DFT results

ordered Ge0.5Si0.5O2 in P21212, orthorhombic, (010) surface plane, d_slab = 4.7 Å by DFT (PBEsol) → CBM depth below vacuum 4.28 eV
Sb2Te3 in R-3m, sheet, 3 layers by RPBE+D3 → CBM depth below vacuum 4.18 eV
stannic sulfide in Fd-3m, cubic, (001) surface plane, d_slab = 10.4 Å by HSE06@PBE → CBM depth below vacuum 4.78 eV [expt.: SnS2 (2H polytype, hexagonal layered, P-3m1): electron affinity = 4.16 eV (single crystal, (001) face, 300 K, IPES and XPS secondary electron cut-off)]
rutile tin(IV) oxide in P42/mnm, tetragonal, (100) surface plane, d_slab = 12.0 Å by PW91 → CBM depth below vacuum 6.87 eV [expt.: SnO2 (P42/mnm): electron affinity = 4.8 eV]
ordered AlP0.5As0.5 in R3m, rhombohedral, (11-20) surface plane, d_slab = 5.9 Å by hybrid DFT (HSE06) → CBM depth below vacuum 4.97 eV
zirconium chloronitride in R-3m, rhombohedral, atomically thin sheet, thickness 1 layer by DFT-LDA → CBM depth below vacuum 4.92 eV
Pb3S2Se in P-3m1, (11-20) surface, 4.2 Å film by DFT (PBE) → CBM depth below vacuum 2.96 eV
Ag3AuS2 in R32, rhombohedral, (0001) surface plane, d_slab = 8.2 Å by DFT-LDA → CBM depth below vacuum 5.21 eV
rock-salt strontium monotelluride in Fm-3m, cubic, (110) surface plane, d_slab = 11.9 Å by LAK → CBM depth below vacuum 2.47 eV [expt.: SrTe (Fm-3m): electron affinity = 2.4 eV (temperature dependence of conductivity and thermionic emission)]
RbK5Cl6 in C2/m, monoclinic, (010) surface plane, d_slab = 20.0 Å by DFT (PBE) → CBM depth below vacuum 1.43 eV
LaYO3 in P3m1, (11-20) surface, 5.7 Å film by BLYP → CBM depth below vacuum 1.26 eV
ordered InP0.5Sb0.5 in R3m, rhombohedral, (11-20) surface plane, d_slab = 8.8 Å by DFT (PBEsol) → CBM depth below vacuum 3.93 eV